First-principles data

formula & space group & case & theory & V/N [A^3/atom] & lab value \\
\hline
Cr3Pt & Pm-3m & - & rMS-RPBEl & 12 & Cr3Pt (Pm-3n): volume = 13.08 Å³/atom (diffraction) \\
calcium ferrite-type NaTi$_2$O$_4$ & - & - & SevenNet-l3i5 (machine-learned potential) & 11 & volume = 10.51 Å³/atom (diffraction) \\
Y$_2$Mn$_3$CoSi$_4$ & P$\bar{4}$m2 & - & PET-OMat-S (machine-learned potential) & 15 & - \\
MgCd2Zn2O5 & C2 & - & MACE-MPA-0 (machine-learned potential) & 14 & - \\
CoNi$_2$Zn & P4/mmm & - & WC & 11 & - \\
Cs$_2$N$_3$I & P4/mbm & - & PBEsol+D3(BJ) & 28 & - \\
ordered Ba$_{0.5}$Ca$_{0.5}$Mg$_2$P$_2$ & Cmme & - & DFT-PBEsol & 22 & - \\
CaPdAs & P-6m2 & - & AM05 & 21 & - \\
LiAg$_4$ & Immm & - & DFT-HSE06 & 17 & - \\
ordered Hf$_{0.5}$Zr$_{0.5}$SnSeTe$_3$ & Pm & - & rev-vdW-DF2 & 30 & - \\
Hf$_8$NiCu$_3$ & P4/mmm & - & PET-OMat-S (machine-learned potential) & 19 & - \\
BeCu$_3$S$_4$ & P$\bar{4}$3m & - & DFT-PBEsol & 16 & - \\
NiIrCu$_6$ & P4/mmm & biaxial ε$_∥$ = +1%, (001) plane & SOGGA & 12 & - \\
PbCdF$_4$ & P4/mmm & under 20 GPa pressure & DFT-r2SCAN & 13 & - \\
IrCu & Pm-3m & - & PET-OMat-S (machine-learned potential) & 13 & - \\
C$_5$H$_4$N$_2$O$_3$S$_2$ & P$\bar{1}$ & - & HSE06+D3(BJ) & 11 & volume = 11.38 Å³/atom (293 K, diffraction) \\
TiFe2Ga & Fm-3m & -1.5% biaxial strain in the (001) plane & DFT-r2SCAN & 12 & unstrained TiFe2Ga (Fm-3m): volume = 12.54 Å³/atom (diffraction) \\
InGa$_4$AlP$_6$ & Pmm2 & +3% [001] uniaxial strain & DFT-PBEsol & 21 & - \\
Pt7Pd & Fm-3m & at 3 GPa & OFR2 & 15 & - \\
Ta$_3$Os & Pm$\bar{3}$n & +1.5% [110] uniaxial strain & DFT-PBEsol & 17 & - \\
Cs$_2$SnCl$_2$At$_2$ & I4/mmm & under 0.5 GPa pressure & SCAN & 42 & - \\
In$_3$Ga$_4$P$_3$Sb$_4$ & R3m & +1.5% [0001] uniaxial strain & DFT-PBEsol & 27 & - \\
TaCu$_2$In & P4/mmm & - & DFT-PBEsol & 15 & - \\
Ti$_2$Sn & P6$_3$/mmc & - & DFT (LDA) & 17 & volume = 17.81 Å³/atom (diffraction) \\